Ba6RhN [C2/m, No. 12]
functional: r2SCAN+rVV10
B0: 14 GPa

C22H16N2O14 [P-1, No. 2]
functional: r2SCAN+rVV10
B0: 20 GPa

Ta5NbC4 [C2/m]
functional: r²SCAN
B0: 273 GPa

Ag2CuAl [P4mm, No. 99]
functional: r²SCAN
B0: 117 GPa

Ta4MnSi3 [I4/mcm, No. 140]
functional: r²SCAN
B0: 203 GPa

PbZr3O4F6 [Fm-3m, No. 225]
functional: r²SCAN
B0: 175 GPa

AuCrO4 [P21/m, No. 11]
functional: r2SCAN+U
B0: 29 GPa

V2RuIr5 [Amm2, No. 38]
functional: r²SCAN
B0: 342 GPa

LaPt4Ga2Al [R-3m, No. 166]
functional: r²SCAN
B0: 142 GPa

CaCo2Ga3 [P6/mmm, No. 191]
functional: r²SCAN
B0: 100 GPa

anatase HfO2 [I41/amd, No. 141]
functional: r²SCAN
B0: 195 GPa
lab value: HfO2 (PbCl2 type, Pnma): bulk modulus = 340 GPa

Ni2AlSi [P63/mmc, No. 194]
functional: r²SCAN
B0: 182 GPa

NdCrOSe2 [C2/m, No. 12]
functional: r²SCAN
B0: 100 GPa

Nb6IrPt [Pm-3, No. 200]
functional: r²SCAN
B0: 225 GPa

Na2BaMg(PO4)2 [P-3, No. 147]
functional: r²SCAN
B0: 88 GPa

Y2Cu2Se [R-3m]
functional: r²SCAN
B0: 80 GPa

Ba2CuO2Se [P4/mmm, No. 123]
functional: r²SCAN
B0: 69 GPa

BaCuZn [P-6m2]
functional: r²SCAN
B0: 36 GPa

PdSe2O5 [C2/c, No. 15]
functional: r2SCAN+rVV10
B0: 28 GPa

C11H12N4O3S [P-1, No. 2]
functional: r2SCAN+rVV10
B0: 17 GPa

Rb2BaPt2(CN)8 [P4/mmm]
functional: r²SCAN
B0: 23 GPa

Mg2CdTe3 [Cc]
functional: r2SCAN+rVV10
B0: 40 GPa

Y6Mg5Al [Cmmm, No. 65]
functional: r²SCAN
B0: 47 GPa

ErPO4 [I41/amd]
functional: r²SCAN
B0: 162 GPa
lab value: bulk modulus = 168 GPa

SrRh6SiP3 [P-6m2]
functional: r²SCAN
B0: 204 GPa

MnAgAl2 [P4/mmm, No. 123]
functional: r²SCAN
B0: 107 GPa

LaSn4 [Imma, No. 74]
functional: r²SCAN
B0: 55 GPa

Ca2Ga2O2Se3 [P-3m1, No. 164]
functional: r2SCAN+rVV10
B0: 42 GPa

Eu2(CN2)Cl2 [C2/m, No. 12]
functional: r²SCAN
B0: 48 GPa

ScCrV2O6 [P1, No. 1]
functional: r2SCAN+U
B0: 213 GPa

Bi2ScRhO6 [P21/c, No. 14]
functional: r²SCAN
B0: 178 GPa

monoclinic HfMo2O8 [C2/c, No. 15]
functional: r²SCAN
B0: 107 GPa